DFT results

Task: estimate the PBEsol result for the (010) surface of orthorhombic Al1 As3 Ga2 (space group Imm2) (slab thickness = 6.0 Å).
Answer: ionization potential (IP) 5.24 eV

Q: What does r2SCAN give for the (001) surface of cassiterite (tin dioxide) (slab thickness = 8.0 Å)?
A: The ionization potential (IP) is 6.69 eV.
As measured, SnO2 (P42/mnm) has an ionisation energy of 8.6 eV.

Task: estimate the rev-vdW-DF2 result for the (110) surface of sphalerite (zinc sulfide) (slab thickness = 9.5 Å).
Answer: ionization potential (IP) 6.17 eV
In experiments on it, the ionisation energy is 7.5 eV ((110) face, photoemission).

Task: estimate the r2SCAN+D3(BJ) result for the (100) surface of monoclinic indium oxide (space group C2/m) (slab thickness = 11.6 Å).
Answer: ionization potential (IP) 6.54 eV
Experiment gives In2O3 (Ia-3) an ionisation energy of 8.15 eV.

Q: What does PBE give for the (001) surface of monoclinic zirconium disulfide (space group P21/c) (slab thickness = 9.3 Å)?
A: The ionization potential (IP) is 5.24 eV.
As measured, ZrS2 (P-3m1) has an ionisation energy of 6.9 eV (single crystal, (001) face, photoemission threshold).

Task: estimate the PBEsol result for the (100) surface of orthorhombic Hf1 O8 Ti2 Zr1 (space group Imm2) (slab thickness = 10.1 Å).
Answer: ionization potential (IP) 7.12 eV

Task: estimate the SCAN result for the (110) surface of zinc-blende beryllium sulfide (slab thickness = 10.3 Å).
Answer: ionization potential (IP) 6.80 eV

Q: What does PBE+D3(BJ) give for an ultrathin sheet of hexagonal indium monotelluride (space group P-6m2) (number of layers: 3)?
A: The ionization potential (IP) is 4.82 eV.

Q: What does r2SCAN+D4 give for the (100) surface of ThSiO4 (space group I41/amd) (10.7 Å film)?
A: The ionization potential (IP) is 7.13 eV.

Q: What does HSE06@PBE give for an ultrathin sheet of monoclinic Bi3 Sb3 Se4 Te5 (space group Cm) (1L) (remark: doubtful)?
A: The ionization potential (IP) is 5.30 eV.

Task: estimate the PBE result for the (100) surface of t-hafnium oxide (slab thickness = 8.9 Å).
Answer: ionization potential (IP) 5.03 eV

Q: What does PBE give for the (010) surface of orthorhombic Ba1 Cu1 O3 Sr1 (space group Imm2) (slab thickness = 8.1 Å)?
A: The ionization potential (IP) is 2.96 eV.

Task: estimate the LDA+U result for the (100) surface of tetragonal O4 Sb1 V1 (space group I-4m2) (slab thickness = 3.9 Å).
Answer: ionization potential (IP) 6.86 eV

Q: What does PBE+rVV10L give for an ultrathin sheet of monoclinic As1 P1 (space group C2) (number of layers: 2)?
A: The ionization potential (IP) is 4.41 eV.

Q: What does PBEsol give for the (11-20) surface of trigonal As2 Ga2 In1 Sb1 (space group P3m1) (slab thickness = 6.4 Å)?
A: The ionization potential (IP) is 4.83 eV.

Task: estimate the TPSS result for a (11-20) film of Ga2AlP2Sb (about 8 Å thick (on the ordered crystal's own axes), with As for the outermost Sb).
Answer: ionization potential (IP) 5.17 eV

Q: What does PBEsol give for the (010) surface of Mg2SnS3 (space group Immm) (11.0 Å film)?
A: The ionization potential (IP) is 4.48 eV.

Q: What does HSE03 give for a sheet of CdTiBr5Cl?
A: The ionization potential (IP) is 7.68 eV.

Q: What does PBEsol give for the (11-20) surface of trigonal Ba1 Ca2 S3 (space group P-3m1) (slab thickness = 6.2 Å)?
A: The ionization potential (IP) is 3.86 eV.

Task: estimate the PBEsol result for the (001) surface of wolframite nickel tungstate (slab thickness = 9.8 Å).
Answer: ionization potential (IP) 6.30 eV

Q: What does PBE give for the (110) surface of tetragonal sodium tetrasulfide (space group I-42d) (slab thickness = 10.3 Å)?
A: The ionization potential (IP) is 5.43 eV.

Q: What does PBEsol give for the (010) surface of orthorhombic Ga1 In1 S2 Te1 (space group Imm2) (slab thickness = 7.5 Å)?
A: The ionization potential (IP) is 5.17 eV.

Q: What does HSE06 give for the (010) surface of monoclinic Ge2 Sb1 Sc1 Te5 (space group Cm) (slab thickness = 11.9 Å)?
A: The ionization potential (IP) is 4.94 eV.

Task: estimate the HSE06@PBE result for the (010) surface of monoclinic Al4 As1 P2 Sb1 (space group Cm) (slab thickness = 6.1 Å) (remark: doubtful: the step to a band edge, which was taken from another method's bands, may not hold here).
Answer: ionization potential (IP) 5.68 eV